DFT results

Task: estimate the DFT-PBEsol result for ordered Mg0.25Zn0.75Se (No. 215).
Answer: volume 23 Å³ per atom

Task: estimate the DFT-r2SCAN result for HfWRuC (No. 187).
Answer: volume 14 Å³ per atom

Experiment gives YIr2 (Fd-3m) a volume of 17.75 Å³/atom (diffraction).
Q: What does DFT-PBEsol give for cubic Laves phase YIr2?
A: The volume is 18 Å³ per atom.

Q: What does DFT-r2SCAN give for hafnium indium carbide MAX phase (No. 194)?
A: The volume is 18 Å³ per atom.